First-principles data

CdI2-type GeI2 [P-3m1], +0.75% biaxial strain in the (0001) plane by rVV10 (remark: without LO-TO splitting) → top optical phonon 159 cm-1
rhombohedral HgO [#160], cell parameters taken from CdO by r2SCAN (remark: without LO-TO splitting) → top optical phonon 396 cm-1
trigonal TiMoGeC₃ [#156], -0.8% biaxial strain parallel to (0001) by PBEsol (remark: without LO-TO splitting) → top optical phonon 797 cm-1
trigonal Nb₃Co₂Cu [#164], +1% strain applied along the [11-20] axis by r2SCAN (remark: without LO-TO splitting) → top optical phonon 257 cm-1
trigonal BaCoSiO₆ [#149] by r2SCAN (remark: not the ground state; without LO-TO splitting) → top optical phonon 726 cm-1
tetragonal Nb₃Cu₂ [#139], P = 4 GPa by HSE06 (remark: without LO-TO splitting) → top optical phonon 264 cm-1
cubic Ba₂FeTaO₆ [#225], cell parameters taken from Ba₂AlTaO₆ by r2SCAN (remark: without LO-TO splitting) → top optical phonon 846 cm-1
CaWO4 [I41/a] by PBEsol (remark: without LO-TO splitting) → top optical phonon 906 cm-1; vs expt.: highest zone-centre phonon = 911 cm⁻¹ (room-temperature Raman scattering)
AgHg2GaTe4 [I-42m], -1.2% biaxial strain in the (001) plane by r2SCAN (remark: without LO-TO splitting) → top optical phonon 193 cm-1
trigonal SrMgAg₂Si₂ [#164] by PET-OMAD-S (machine-learned potential) (remark: without LO-TO splitting) → top optical phonon 265 cm-1
trigonal Cs₂PdF₆ [#164], P = 5 GPa by PBEsol (remark: without LO-TO splitting) → top optical phonon 592 cm-1
KLiMg3O4 [Cm] by PBEsol (remark: without LO-TO splitting) → top optical phonon 641 cm-1
rhombohedral Si₃C [#166] by PBEsol (remark: without LO-TO splitting) → top optical phonon 744 cm-1
orthorhombic ordered Ta₁.₅Nb₁.₅Ir [#25] by SevenNet-0 (machine-learned potential) (remark: without LO-TO splitting) → top optical phonon 234 cm-1
orthorhombic SnGe₂N₄ [#74], +1% biaxial strain parallel to (010) by PBEsol (remark: without LO-TO splitting) → top optical phonon 753 cm-1
Nb3FeRh2 [P4/mmm] by r2SCAN (remark: doubtful; without LO-TO splitting) → top optical phonon 243 cm-1